Computed values

Calculations on PdNi3Sr4Se8 [C2/m] with r2SCAN meta-GGA yield a cell volume per atom of 25.0 Å3/atom.

Calculations on the (110) face of AgYMg2 [F-43m] (5.0 Å thin film) with r2SCAN+D3(BJ)+SOC yield an electronic density of states near the Fermi level (within about 0.2 eV) of 0.717 states/eV per atom.

With HISS, we obtain for the (010) surface of La3Ni3Ge2 [Cmcm] (10.3 Å film) a work function of 2.32 eV.

With r2SCAN+D3(BJ)-ATM, we obtain for VNa3Br6 [C2] a computed max. energy gap near E_F of 1.036 eV and a computed electronic gap between occupied and empty levels of 0.798 eV.

Calculations on Ca3MgO4 [Pmmm] with PBE0 yield a computed max. energy gap near E_F of 6.353 eV and a computed electronic gap between occupied and empty levels of 6.353 eV.

Calculations on neutral sulfur on the selenium site (SSe) (site 3 of 4) in Zn3SSe2 [Cm] (36-site supercell, all Δμ = 0 relative to the elemental phases) with r2SCAN meta-GGA yield a defect formation enthalpy ΔH_f of -0.26 eV.

With r2SCAN meta-GGA, we obtain for ScIrCoB2 [I-4m2] a lattice parameter a of 3.625 Å and a cell length c of 8.560 Å.

With DFT (PBEsol), we obtain for Ga5InP6 [Pmm2] a lattice parameter a of 3.891 Å, a lattice constant b of 11.70 Å and a cell length c of 5.502 Å.

Calculations on a neutral B interstitial in Sn2Te3 [R-3m] (35-atom cell, Sn-rich) with BEEF-vdW (remark: doubtful: it includes the strain energy of another functional's geometry) yield a defect formation enthalpy ΔH_f of 1.44 eV.

Calculations on the (11-20) face of U2SbN2 [P-3m1] (7.6 Å thin film) with DFT-LDA yield a work function of 3.56 eV.

With DFT (PBEsol), we obtain for the (11-20) surface of Hf3O [P6322] (8.3 Å film) a specific surface energy of 2.61 J m⁻².

With HSEsol, we obtain for the (100) face of Pd2SrSi2 [I4/mmm] (8.5 Å thin film) a computed energy gap of 0.00 eV.

Calculations on a neutral nickel monovacancy (VNi) (next to 6 Au and 6 Ni) in Au2Ni7 [P-31m] (cell size N_atoms = 27) with PBEsol+DMFT yield a long-time d-shell moment in the paramagnet (maximum over sites) of 0.451 μ_B and a maximum equal-time d-shell moment of 1.043 μ_B.

With r2SCAN meta-GGA, we obtain for indium at the silicon position (InSi) in Cu3Si [C2/m] (substitution level 1/8) an electronic density of states near the Fermi level (within about 0.4 eV) of 0.280 states/eV per atom.

Calculations on a neutral Al vacancy in Ti2AlSn [P4/mmm] (32-atom cell) with HSE06 hybrid DFT yield an electronic density of states near the Fermi level (within about 0.4 eV) of 0.515 states/eV per atom.

Calculations on copper at the cobalt position (CuCo) in HfCoF6 [Fm-3m] (substitution level 1/4) with r2SCAN meta-GGA (remark: doubtful) yield a net μ_spin per cell of 10 μ_B.

Calculations on MoP [Pnma] with r2SCAN meta-GGA yield a bulk modulus B of 202 GPa. In the lab, MoP (WC-type hexagonal, P-6m2) shows a bulk modulus of 213 GPa (powder, 300 K, high-pressure synchrotron XRD).

Calculations on antimony at the iron position (SbFe) in FeLa2BaS5 [I4/mcm] (substitution level 1/4) with optB88-vdW (remark: doubtful: it includes the strain energy of another functional's geometry) yield a substitution energy of 2.76 eV.

Calculations on HgCd2Mg2Te5 [Imm2] with PET-MAD-S 1.6 (machine-learned potential) (remark: without LO-TO splitting) yield a highest optical phonon frequency at Γ of 257 cm⁻¹.

With r2SCAN meta-GGA, we obtain for a neutral iron monovacancy (VFe) (site 2 of 2) in AlFe6Ge [P-6m2] (24-site supercell, all Δμ = 0 relative to the elemental phases) a defect formation enthalpy ΔH_f of 1.29 eV.

With r2SCAN+SOC, we obtain for neutral sulfur on the gold site (SAu) in AlCu2AuS4 [I-42m] (32-site supercell, all Δμ = 0 relative to the elemental phases) a defect formation enthalpy ΔH_f of 1.38 eV.

Calculations on tungsten at the niobium position (WNb) (next to 4 Mo and 4 Rh) in RhMo3Nb4 [Pmmm] (substitution level 1/16) with r2SCAN meta-GGA yield a lattice parameter a of 3.218 Å, a lattice constant b of 4.546 Å, a cell length c of 8.987 Å, an average bond length at the dopant site (8 nearest neighbors) of 2.733 Å and a change in average atomic volume of -0.357 %.

With HSE06 hybrid DFT, we obtain for neutral gallium on the silicon site (GaSi) (5-fold site) in GaIr4La2Si3 [P-4m2] (30-site supercell, all Δμ = 0 relative to the elemental phases) (remark: doubtful: it includes the strain energy of another functional's geometry) a defect formation enthalpy ΔH_f of 0.82 eV.

Calculations on neutral gallium on the lanthanum site (GaLa) in Sn3GaRh4La2 [P-4m2] (30-site supercell, all Δμ = 0 relative to the elemental phases) with r2SCAN+SOC (remark: doubtful: it includes the strain energy of another functional's geometry) yield a defect formation enthalpy ΔH_f of 2.75 eV.